Simulation summary

Ga₃AlSb₄ (P3m1), Ge_Sb defect (site 1 of 4), 1 of 16 replaced | GGA-PBEsol (remark: doubtful: it includes the strain energy of another functional's geometry) | substitution energy: 0.43 eV
Li₈P₂BrCl (P2/m), Cl_P (q = 0) defect (site 2 of 2), 24-atom supercell, elemental reference states | GGA-PBEsol | formation energy: -0.05 eV
La₄S₅O (Cm), (010) face, 4.3 Å slab | GGA-PBE | mean distance to the nearest neighbour: 2.574 Å | distance between the film's outermost nuclei: 3.851 Å | shortest distance between two atoms: 2.193 Å
alpha-GeSe (Pnma), sheet, 2 layers | DFT-LDA | electron affinity: 3.85 eV [experiment: GeSe (Pnma): electron affinity 4.27 eV (ionisation energy less the band gap)]
AuAgIn (F-43m), Sn substituting for In, 1 in 8 | PET-OMat-S (machine-learned potential) | substitution energy: -0.06 eV
B₃As₂N (Cmc2₁) | GGA-PBEsol | mean electron effective mass: 0.36 electron masses
δ′-Ti₂N (I4₁/amd), (110) face, 4.4 Å slab | GGA-PBEsol | work function: 3.32 eV
Li₂BiAsO₆ (R3) | AM05 (remark: doubtful: it includes the strain energy of another functional's geometry) | energy of mixing from LiAsO3 and LiBiO3 in the R-3 structure: 14.27 meV/atom
B₁₁SiAs₂ (Cm), intermediate pair | PET-MAD-S 1.6+D3(BJ) (machine-learned potential) (remark: doubtful: the cells may differ in a second way, such as a distortion that only some of them made, so their differences needn't come from the stated change) | interaction energy of the pair (negative for attraction): 1.662 eV
ZrSnS₄ (P2/m), isolated sheet, 1-layer slab | optB88-vdW | cleavage energy: 0.41 J/m²
Zr₆CN₅ (C2/m), (100) face, 14.5 Å slab | PW91 | work function: 2.13 eV
Y2TaNbO8 (C2) | revTPSS | hole mass (harmonic mean over directions): 1.760 m_e
Ga3PAs2 (P3m1), neutral P vacancy, 24-atom cell, from the pure elements | PBE+D3 (remark: doubtful: it includes the strain energy of another functional's geometry) | formation energy: 2.92 eV
α-quartz SiO2 (P3121), (0001) surface, 7.4 Å film | GGA-PBE | ionization potential: 8.42 eV [experiment: SiO2 (amorphous): ionisation energy 9.4 eV]
WMoN₂ (P-6m2), (11-20) face, 7.1 Å slab | GGA-PBE (remark: doubtful: it includes the strain energy of another functional's geometry) | surface energy: 1.91 J/m²
PbS, (110)-oriented film, ≈8 Å thick, Pb → Sn substitution at the outermost Pb sites | DFT-LDA | ionization potential: 5.20 eV
B2 RuTi, (110) face, 8.6 Å slab | r²SCAN | theoretical band gap: 0.00 eV [experiment: bulk RuTi (B2, Pm-3m): band gap 0 eV (a metal, no gap)]
InGa₃S₄ (P3m1), As_S defect (site 2 of 4), 1 of 16 replaced | DFT-LDA (remark: doubtful: it includes the strain energy of another functional's geometry) | substitution energy: 1.89 eV
Pb₄SnSe₅ (R-3m), (11-20) face, 4.3 Å slab | GGA-PBEsol | electron affinity: 3.34 eV
NbV (Pm-3m) | PET-OMAD-S (machine-learned potential) | energy of mixing from V and Nb in the Im-3m structure: 44.02 meV/atom
ZrTiSi4 (Amm2) | PET-OMAD-S (machine-learned potential) | volume: 15.1 Å³ per atom
LiGeTaO₅ (C2/c), Bi_Ge defect, 1 of 4 replaced | rSCAN | net spin moment of the cell: 1 μB | largest spin moment on one atom: 0.210 μB
SiCO₄ (C222₁), (110) face, 4.5 Å slab | GGA-PBE | electron affinity: 2.17 eV
Pd₃PtS₄ (Fmmm) | r²SCAN | bulk modulus: 118 GPa
berndtite (SnS₂) (P-3m1), isolated sheet, 1-layer slab | LAK | theoretical smallest direct gap: 2.506 eV [experiment: bulk SnS2 (CdI2 type (C6), P-3m1): smallest direct gap 2.88 eV (direct transition, optical absorption)]
InGaSb2 (P3m1), (11-20) surface, 4.5 Å film | PET-OMAD-S+D3(BJ) (machine-learned potential) | surface energy: 0.61 J/m²
ThCr2Si2-type BaPd₂As₂ | optB88-vdW | density of states within about 0.4 eV of the Fermi level: 0.463 states/eV per atom
SrHfSb₂ (R-3m), Ge_Sb defect, 1 of 14 replaced | r²SCAN | lattice constant a: 4.273 Å | lattice constant c: 22.59 Å | mean distance from the doped site to its 6 nearest neighbours: 2.988 Å | change in volume per atom: -1.071 %
FeAsS (P2₁/c), (001) face, 8.0 Å slab | GGA-PBE (remark: doubtful) | surface energy: 1.07 J/m²
MgZnBr₄ (P2/m) | PBE+D4 | mean electron effective mass: 0.34 electron masses
Ge3C (P63mc), (10-10) surface, 6.2 Å film | r2SCAN+rVV10 (remark: doubtful: it includes the strain energy of another functional's geometry) | surface energy: 0.96 J/m²
RbNaHI (P4mm), (110) face, 9.2 Å slab | GGA-PBE | ionization potential: 4.57 eV